cubic Ba2BiTaO6 in Fm-3m, +1% uniaxial strain along [001]; PBE; elastic strain energy 0.962 meV/atom; uniaxial stress (tension positive) 2.100 GPa
NbSn2O6 in P-3m1; MACE-MPA-0 (machine-learned potential) (remark: doubtful: it relaxed to a cell whose proportions differ from the given one's by over 8%); bulk modulus B0 109 GPa
HfMoN2 in P-3m1; PBE; atomic volume 11.0 Å³/atom
RuFeS₄ in P2/m, #10, +0.5% isotropic strain within the (010) plane; HSE06; computed Eg^dir 2.301 eV
InGa₂Al₂As₅ in R3m, #160; PET-MAD-S 1.6 (machine-learned potential); shear modulus (VRH average) 36.54 GPa; VRH Young's modulus 91.96 GPa; elastic tensor component C11 117.7 GPa; elastic tensor component C12 38.78 GPa; elastic tensor component C13 31.38 GPa; elastic tensor component C33 132.2 GPa
SiSn in P63mc; HSE06@PBE; computed bandgap 0.71 eV
ScCu₂InO₄ in P3̄m1, #164; PBE (remark: doubtful); average electronic part of the relative permittivity 5.657; directionally averaged long-wavelength refractive index 2.378
Nb₃Sn in Pm3̄m, #221; PBEsol (remark: doubtful: the k-mesh, or the interpolation on it, may be too coarse); N(E) within ~0.2 eV of EF 0.996 states/eV per atom; average vF 3.109 10⁵ m/s
Ge2SbAlS5 in P3m1; rev-vdW-DF2; crystal density 4.086 g cm⁻³; average nearest-neighbour interatomic distance 2.587 Å; length of lattice vector a 3.737 Å; c-axis lattice parameter 15.26 Å; average S-site bond length (first coordination sphere) 2.666 Å
BaSrGd4O8 in Pmc21; PBE+U; E_f -3.62 eV per atom
SiO2 in P6222, -1.2% uniaxial strain along [1-100]; Vashishta (force field); elastic strain energy 0.412 meV/atom; uniaxial stress (tension positive) -0.825 GPa
AuLi₂AsS₄ in P4̄2m, #111; LDA; E_f -0.57 eV per atom
B27 TiSi; PBE; atomic volume 14.9 Å³/atom
ordered AlP₀.₅As₀.₅ in R3m, #160; PBEsol; lowest zone-centre optic mode frequency (negative when imaginary) 85.19 1/cm; average electronic part of the relative permittivity 8.897
LuPb₂VO₆ in P4/mmm, #123; r2SCAN; N(E) within ~0.2 eV of EF 0.156 states/eV per atom
BiScO₃ in R3c, #161; MACE-MPA-0 (machine-learned potential); atomic volume 14.2 Å³/atom; vs experiment: BiScO3 (C2): volume 13.73 Å³/atom (diffraction)
InGaSe2 in P-6m2; PBEsol+D3(BJ); me* 0.09 m_0
Zr₂S₂SeTe, two-dimensional (2D) nanosheet; PBE (remark: doubtful); electron affinity 5.00 eV
Cs₂AgFeF₆ in P3̄m1, #164; PBE+U; E_f -2.59 eV per atom
VMnAg₅ in Cm, #8; PBE (remark: not the ground state); N(E) within ~0.2 eV of EF 0.752 states/eV per atom; degree of spin polarisation around EF 48.65 %; largest single-site spin moment (m_max) 4.117 μB
ScGa3Al4N8 in Cm; PBEsol; E_f -1.17 eV per atom
TaNbVN₃ in P3m1, #156, +3.6% equibiaxial strain in (0001), other strain components zero; PW91 (remark: doubtful); N(E) within ~0.2 eV of EF 0.160 states/eV per atom
VSiC₂ in P3m1, #156; LDA; atomic volume 10.6 Å³/atom
ordered Mg₀.₅Cd₀.₅Te in P4̄m2, #115, uniaxial strain ε = -2.4% along [001]; PBEsol; elastic strain energy 1.294 meV/atom; uniaxial stress (tension positive) -0.483 GPa
ordered GeS₀.₅Se₀.₅ in P2₁/m, #11, under +4.5% shear between [100] and [010]; HSE06@PBE; computed Eg^dir 1.621 eV; vs experiment: unstrained GeS0.5Se0.5 (alloy, Pnma): smallest direct gap 1.38 eV (polarised absorption and photoreflectance)
NiAgAl₂ in R3m, #160, +1.5% isotropic strain within the (0001) plane; PBE; out-of-plane strain normal to (0001) -1.041 %
ordered PbS₀.₅Se₀.₅ in R3̄m, #166, external pressure of 0.5 GPa; LDA; lowest zone-centre optic mode frequency (negative when imaginary) 42.09 1/cm
ferroelectric LiTaO₃ in R3c, #161; LDA (remark: doubtful: it includes the strain energy of another functional's geometry); E_f -3.15 eV per atom; vs experiment: formation enthalpy -1419.2 kJ/mol (hexagonal, 298 K)
Ni₄B₃ in C2/c, #15, +3% isotropic strain within the (100) plane; PET-OMAD-S (machine-learned potential); atomic volume 8.6 Å³/atom; vs experiment: unstrained Ni4B3 (C2/c): volume 8.52 Å³/atom (diffraction)
cubic SrTiO₃ in Pm3̄m, #221; rigid-ion Morse (force field) (remark: without LO-TO splitting); highest Γ-point phonon frequency 689 1/cm; vs experiment: highest zone-centre phonon 546 cm⁻¹ (cubic perovskite, earlier experimental reports)
AlB2-type ScB2 in P6/mmm, at 6 GPa; r2SCAN; atomic volume 9.8 Å³/atom; vs experiment: ScB2 (P6/mmm) at ambient pressure: volume 10.08 Å³/atom (diffraction)
HgCdSeTe in R3m; PBE (remark: doubtful); shear modulus (VRH average) 12.70 GPa; VRH Young's modulus 34.29 GPa; elastic tensor component C11 57.94 GPa; elastic tensor component C12 29.64 GPa; elastic tensor component C13 25.49 GPa; elastic tensor component C33 65.18 GPa